Simulation summary

GeSi2N4 (Pm, No. 6), neutral v(N) (site 2 of 8), periodic cell with 28 atoms by DFT-PBE => largest on-site spin moment 0.198 Bohr magnetons
Ge7Si (P3m1, No. 156), neutral v(Ge) (site 2 of 7), periodic cell with 32 atoms by mBJ => largest on-site spin moment 0.000 Bohr magnetons
Sn4VS10 (C2/m, No. 12) by DFT (LDA) => largest on-site spin moment 0.955 Bohr magnetons
theophrastite (H2NiO2), at a (0001) biaxial strain of +0.75% by r2SCAN+rVV10 => largest on-site spin moment 1.690 Bohr magnetons [lab value: unstrained H2NiO2 (beta, brucite type, P-3m1): ordered moment = 2 μB (powder, for Ni, neutron diffraction)]
Ti2NbHfO8 (P422, No. 89) by AM05 => largest on-site spin moment 0.548 Bohr magnetons
SbNiO3 (R3, No. 146) by r2SCAN+rVV10 => largest on-site spin moment 1.616 Bohr magnetons
chromium tantalate (CrTaO4) (Cmmm, No. 65), (100) facet, film thickness 6.5 Å by DFT-PBE => largest on-site spin moment 2.103 Bohr magnetons
NbNiO4(010) surface (P2/c, No. 13), film thickness 10.9 Å by r2SCAN+rVV10 => largest on-site spin moment 1.575 Bohr magnetons
Al3TiO6 (R3, No. 146) by BLYP => largest on-site spin moment 0.854 Bohr magnetons
VOCl (Pmmn), under +1.5% of biaxial strain in the (001) plane by LDA+U => largest on-site spin moment 1.900 Bohr magnetons [lab value: unstrained VOCl (orthorhombic, Pmmn): ordered moment = 1.48 μB (for V, 4 K)]
manganese metagermanate (MnGeO3) (R3c, No. 161) by DFT-PBE => largest on-site spin moment 3.980 Bohr magnetons [lab value: MnGeO3 (orthorhombic, Pbca): ordered moment = 4.27 μB (for Mn, 1.1 K, Mn II site)]
Bi2MnSe2Te2 (R3m, No. 160) by DFT (LDA) => largest on-site spin moment 4.433 Bohr magnetons